DFT results

Calculations on Pb2BiNbO6 (space group Amm2) (-1% uniaxial strain along [001]) with PBE (remark: doubtful: the k-points may have missed a band edge, or a crossing of bands) yield a calculated energy gap of 1.91 eV.
With PBEsol, we obtain for trigonal titanium tantalum niobium carbide (TiTaNbC₃) (space group P3m1, #156) a calculated energy gap of 0.00 eV.
Calculations on HfO2 (space group P42/mnm) (on the lattice of IrO2) with PBEsol yield a mean distance to the closest neighbouring atom of 1.940 Å and a mean bond length between the Hf site and its 6 nearest neighbours of 1.977 Å.
With PBEsol, we obtain for tetragonal cesium copper oxide (CsCuO) (space group I4/mmm, #139) a volume of 23.5 A^3/atom. In the lab, CsCuO (Ama2) shows a volume of 25.60 Å³/atom (diffraction).